Computed values

Formula; Symmetry; System; Method; Remark; Result; experiment
CuMg5O6; Cmmm; -; MACE-MPA-0 (machine-learned potential); -; V/N 10 Å³ per atom; -
In2MnPbTe4; I-42m; -; HSE03; -; max. atomic spin moment ms 4.396 Bohr magnetons; -
Co2GdSi2; I4/mmm; uniaxially strained by -2.4% along [001]; MACE-MPA-0 (machine-learned potential); -; "total energy per atom referenced to zero strain 3.652 meV per atom; σ_uniaxial (tensile > 0) -3.279 GPa"; -
Cd3S2Se3TeZn3; P31m; -; Stillinger-Weber (force field); without LO-TO splitting; highest phonon wavenumber at q = 0 (without LO–TO splitting) 418 cm⁻¹; -
Hf4Si6Ta5V; P3; -; GGA-PBE; -; electronic DOS in a window of about ±0.4 eV centered on the Fermi energy 0.674 states/eV per atom; -
GeSi3Ti3V; Pm; -; GGA-PBEsol; -; average nearest-neighbor distance at the 12-coordinate V site 2.722 angstrom; -
CoF6MnNi; P4_2nm; -; PBE+U; -; total magnetic moment per atom 0.0 μB/atom; -
CuO2Sn; P4mm; uniaxially strained by -3% along [100]; r2SCAN+D3(BJ); -; theoretical energy gap 0.0 eV; -
rock-salt tin(II) sulfide; Fm-3m; -; GGA-PBEsol; -; V/N 24 Å³ per atom; volume = 24.39 Å³/atom (diffraction)
tin monophosphide; I4mm; -; GGA-PBE; -; "unit cell dimension a 3.863 angstrom; c lattice constant 6.067 angstrom; theoretical density 5.491 g cm⁻³; mean distance to the closest neighbouring atom 2.634 angstrom; smallest separation between any tin atom and another atom 2.634 angstrom"; a = 3.831, c = 5.963 Å (GeP type, tetragonal, high-pressure phase quenched to ambient, powder X-ray diffraction), density = 5.68 g/cm³ (GeP type, tetragonal, high-pressure phase quenched to ambient, powder X-ray diffraction)
IrPdRe6; P-6m2; -; GGA-PBEsol; -; V/N 14 Å³ per atom; -
CdCoFeO4; Imma; -; PBE+U; -; total magnetic moment per atom 0.0 μB/atom; -
Al2CoRu; Fm-3m; -; GGA-PBE; -; V/N 13 Å³ per atom; -
cobalt aluminide; C2/m; (010) biaxial strain, ε = -2%; PET-OMat-S (machine-learned potential); -; "total energy per atom referenced to zero strain 8.375 meV per atom; direction-averaged in-plane stress σip (positive for tension) -5.843 GPa"; -
BiCsP2Se6; P2_1; -; GGA-PBE; -; theoretical energy gap 1.9 eV; -
CaO4SrTi; I4mm; (001) biaxial strain, ε = -2%; RPBE; -; theoretical energy gap 2.1 eV; -
zirconium germanate; P-4m2; -; rSCAN; -; CBM effective mass 0.28 m0; -
CHfNTa; P3m1; -; r2SCAN meta-GGA; -; "electronic DOS in a window of about ±0.2 eV centered on the Fermi energy 0.182 states/eV per atom; ⟨vF⟩ 4.909 10⁵ m/s"; -
BrClCuLi; R3m; -; GGA-PBEsol; -; theoretical direct band gap 1.266 eV; -
BiSb; R3m; -; PW91; doubtful: the gap is so narrow that the bands may be crossed or inverted; theoretical direct band gap 0.370 eV; -
S2Sb2Te; I4/mmm; -; r2SCAN meta-GGA; -; "unit cell dimension a 4.504 angstrom; c lattice constant 12.66 angstrom; theoretical density 5.629 g cm⁻³; mean distance to the closest neighbouring atom 2.856 angstrom; shortest Te nearest-neighbour distance 3.632 angstrom; maximum distance from Te to its first-shell neighbors 3.884 angstrom"; -
Sr2RuSnO6; I4/m; +0.75% uniaxial strain along [110]; MACE-MPA-0 (machine-learned potential); not the ground state; "total energy per atom referenced to zero strain 0.387 meV per atom; σ_uniaxial (tensile > 0) 1.238 GPa"; -
N2OZr2; I4/mmm; -; SevenNet-0 (machine-learned potential); -; V/N 18 Å³ per atom; -
Hf2ZrS3Se3; -; sheet, +2% uniaxial strain along a shortest lattice vector; GGA-PBE; -; theoretical energy gap 0.8 eV; -
Zr2Fe2AsI; R3m; -; r2SCAN meta-GGA; doubtful; harmonic mean of the directional hole effective masses 1.171 m0; -
silicon dioxide; Ima2; (001) biaxial strain, ε = +1.5%; GGA-PBEsol; doubtful; harmonic mean of the directional hole effective masses 4.082 m0; -
19H-silicon carbide; -; (0001) biaxial strain, ε = +1.2%; GGA-PBE; -; V/N 11 Å³ per atom; unstrained SiC (P3m1): volume = 10.34 Å³/atom (diffraction)
C3Hf2NTi2; R3m; P = 3 GPa; GGA-PBE; -; theoretical energy gap 0.0 eV; -
N6Nb5Ta; P-62m; (0001) biaxial strain, ε = +0.8%; GGA-PBEsol; -; theoretical energy gap 0.0 eV; -
O10Ta3V; Pm; (001) biaxial strain, ε = +2.4%; HSE03; -; theoretical direct band gap 2.809 eV; -
TaNbMo3Mn; R3m; -; GGA-PBE; -; total magnetic moment per atom 0.3 μB/atom; -
PtSe4Sn; P2/m; -; PBE+D3(BJ); -; E_f -0.4 eV/atom; -